DFT results

[r2SCAN] SnHgZn3S3Te2 [Cm] (remark: doubtful): mean electron mass = 0.69 electron masses
[PBEsol] KLiTe [Pnma]: theoretical smallest direct gap = 2.553 eV
[MACE-MPA-0 (machine-learned potential)] Bi2O7Si2 [C2/m]: lowest optical phonon at the zone centre (negative if imaginary) = 59.19 cm⁻¹
[HSE06] AgLi2PS4 [I-42m], +4.5% shear strain between [100] and [001] (remark: without LO-TO splitting): top optical phonon = 546 cm⁻¹
[MACE-MPA-0 (machine-learned potential)] CuNiSb2Sr2 [P-6m2], -2.4% biaxial strain in the (0001) plane: lowest optical phonon at the zone centre (negative if imaginary) = 61.61 cm⁻¹
[r2SCAN+rVV10] nickel monoselenide [R-3m]: volume = 17.7 Å³ per atom [measured: NiSe (P63/mmc): volume = 15.55 Å³/atom (diffraction)]
[HSE06] Ca2GeP2Pd4Si [Amm2]: density of states within about 0.2 eV of the Fermi level = 0.308 states/eV per atom
[HSE06] AgCaMgY [F-43m], +3.6% uniaxial strain along [110], other dimensions held: theoretical band gap = 0.00 eV